Computed values

At the PBE level, Pb2SeTe (space group Pm) (-1.5% biaxial strain in the (010) plane) (remark: doubtful) shows an E(ε) − E(0) of 3.220 meV per atom.
At the PBE+D3 level, Mg₂GeSiN₄ (space group P2₁) (under biaxial strain of +0.5% in the (010) plane) shows an electron effective mass m* of 0.30 m₀.
According to PBE, copper indium ditelluride (space group C2/m) (under biaxial strain of +0.5% in the (100) plane) has a unit cell dimension a of 7.120 Å, a b of 4.170 Å, a cell length c of 7.239 Å, a crystallographic density Dx of 7.099 g/cm^3, an average nearest-neighbor distance of 2.845 Å and a shortest bond length from In to its first coordination sphere of 3.071 Å. In experiments on unstrained CuInTe2 (chalcopyrite, I-42d), the density is 6.1 g/cm³.
According to PBE+U, CsNiSiO₄ (space group P31c) has a highest spin moment of any atom of 2.150 μB.
At the PBE level, Sc₄Pt₅Ni₂Ge₂ (space group Pbam) shows a unit cell dimension a of 6.379 Å, a b of 16.41 Å and a cell length c of 4.049 Å.
At the PBE level, Si₃CO₈ (space group C2) shows a lowest optical phonon frequency at Γ (imaginary shown as negative) of 69.11 cm-1, a ⟨ε∞⟩ of 2.529 and a direction-averaged n(0) of 1.590.
According to PBE, Sr₂AsH (space group P4/mmm) (remark: without LO-TO splitting) has an ω_max(Γ) of 769 cm-1.
According to PBE, theta-aluminum(III) oxide (space group C2/m) (+4.5% biaxial (001) strain at constant perpendicular cell length) has an average in-plane stress (σxx + σyy)/2 (tensile > 0) of 17.06 GPa and a directional harmonic mean hole mass ⟨1/mh*⟩⁻¹ of 5.715 m₀.
At the revPBE level, Ba2Mn3As2O2 (space group I-4m2) (-1% uniaxial strain along [110]) (remark: doubtful) shows a spin polarization P close to the Fermi level of -49.98 %.
At the PBE level, cubic BaPbO3 (space group Pm-3m) shows a volume per atom of 16.4 A^3/atom. In the lab, BaPbO3 (C2/m) shows a volume of 15.47 Å³/atom (diffraction).
At the PBE level, TaPdGe (space group P4/nmm) (at the lattice parameters of VPdGe) shows an average DOS within approximately ±0.2 eV of the Fermi level of 0.579 states/eV per atom.
According to BLYP, ordered GaP₀.₅Sb₀.₅ (space group P3m1) (under biaxial strain of -1% in the (0001) plane) has an average DOS within approximately ±0.2 eV of the Fermi level of 0.065 states/eV per atom, an E(ε) − E(0) of 1.790 meV per atom and an average in-plane stress (σxx + σyy)/2 (tensile > 0) of -1.143 GPa.
According to r²SCAN, BaSrZrNbO₆ (space group F-43m) has a ΔEf of -3.37 eV/atom.
At the PBEsol level, rutile tin(IV) oxide (space group P4₂/mnm) (+1% [001] uniaxial strain) shows an E(ε) − E(0) of 1.073 meV per atom and a uniaxial stress (+ tensile, − compressive) of 2.894 GPa.
At the PET-OMat-S (machine-learned potential) level, orthorhombic ferrous disulfide (remark: without LO-TO splitting) shows an ω_max(Γ) of 451 cm-1. As measured, FeS2 (Pnnm) has a highest zone-centre phonon of 455 cm⁻¹ (Raman scattering).
At the PET-OMAD-S (machine-learned potential) level, LiPt₆Mg (space group P4/mmm) shows a lowest optical phonon frequency at Γ (imaginary shown as negative) of 79.75 cm-1.